{"compound": "strontium bromide (SrBr₂)", "space_group": "Pbca", "method": "r²SCAN", "bulk modulus [GPa]": 24}
{"compound": "ScClF₆", "space_group": "Cmcm", "method": "r²SCAN", "bulk modulus [GPa]": 28}
{"compound": "NaFe3Zr2O9", "space_group": "P-3c1", "method": "r²SCAN", "bulk modulus [GPa]": 169}
{"compound": "titanium diselenide (TiSe₂)", "space_group": "R3̄m", "method": "r2SCAN+rVV10", "bulk modulus [GPa]": 34}
{"compound": "Ca₂TaCrC₂N₂", "space_group": "P6₃/mmc", "method": "r²SCAN", "bulk modulus [GPa]": 179}
{"compound": "NaFeO2", "space_group": "R32", "method": "r²SCAN", "bulk modulus [GPa]": 66}
{"compound": "Fe5CoSn2", "space_group": "Amm2", "method": "r²SCAN", "bulk modulus [GPa]": 123}
{"compound": "Y₃BO₃N₂", "space_group": "P6̄m2", "method": "r²SCAN", "bulk modulus [GPa]": 138}
{"compound": "MnSc₂S₄", "space_group": "Imma", "method": "r²SCAN", "bulk modulus [GPa]": 77}
{"compound": "Cu₂SiO₄", "space_group": "Fddd", "method": "r2SCAN+U", "bulk modulus [GPa]": 108}
{"compound": "MnPd₂Zn", "space_group": "Pmma", "method": "r²SCAN", "bulk modulus [GPa]": 142}
{"compound": "NaBrO3", "space_group": "R3c", "lab value": "NaBrO3 (P213): bulk modulus 30.9 GPa (single crystal, 298 K, from single-crystal elastic constants)", "method": "r²SCAN", "bulk modulus [GPa]": 33}
{"compound": "K₂LiCrH₆", "space_group": "P3̄m1", "method": "r²SCAN", "bulk modulus [GPa]": 17}
{"compound": "Fe₂MoO₆", "space_group": "P6₃/mmc", "method": "r2SCAN+U", "bulk modulus [GPa]": 95}
{"compound": "cadmium polonide (CdPo)", "space_group": "F4̄3m", "method": "r²SCAN", "bulk modulus [GPa]": 35}
{"compound": "Zr2Mn3Be14", "space_group": "R-3m", "method": "r²SCAN", "bulk modulus [GPa]": 116}
{"compound": "FeCoAs", "space_group": "P-62m", "method": "r²SCAN", "bulk modulus [GPa]": 161}
{"compound": "Zn2SiTe4", "space_group": "I-4", "method": "r2SCAN+rVV10", "bulk modulus [GPa]": 40}
{"compound": "ThHf2Fe9", "space_group": "P63/mmc", "method": "r²SCAN", "bulk modulus [GPa]": 142}
{"compound": "Li₃MnC", "space_group": "P4/nmm", "method": "r²SCAN", "bulk modulus [GPa]": 51}
{"compound": "Tl₃FeI₅", "space_group": "Ibam", "method": "r2SCAN+U+rVV10", "bulk modulus [GPa]": 19}
{"compound": "Al₄Nb₃O₁₃F", "space_group": "P3", "method": "r²SCAN", "bulk modulus [GPa]": 210}
{"compound": "BaRu₆O₁₂", "space_group": "I4/m", "method": "r²SCAN", "bulk modulus [GPa]": 154}
{"compound": "VSe2", "space_group": "Pnnm", "lab value": "VSe2 (1T trigonal, P-3m1): bulk modulus 46.5 GPa (300 K, high-pressure powder x-ray diffraction)", "method": "r2SCAN+D4", "bulk modulus [GPa]": 81}
{"compound": "TiNb2MoAs4", "space_group": "Pm", "method": "r²SCAN", "bulk modulus [GPa]": 145}
{"compound": "Mn2Ir", "space_group": "Cmmm", "method": "r²SCAN", "bulk modulus [GPa]": 167}
{"compound": "CuMnSBr", "space_group": "Pmn21", "method": "r2SCAN+U+rVV10", "bulk modulus [GPa]": 53}
{"compound": "MgTiO₂", "space_group": "C2", "method": "r2SCAN+U", "bulk modulus [GPa]": 164}
{"compound": "Sr₂LuMn₂FeO₉", "space_group": "Pnma", "method": "r2SCAN+U", "bulk modulus [GPa]": 173}
{"compound": "Zr4PtSi4", "space_group": "C2/m", "method": "r²SCAN", "bulk modulus [GPa]": 159}
{"compound": "Hg2PoTe", "space_group": "Pbam", "method": "r2SCAN+rVV10", "bulk modulus [GPa]": 28}
{"compound": "MgHg₂Se₃", "space_group": "Imm2", "method": "r2SCAN+rVV10", "bulk modulus [GPa]": 52}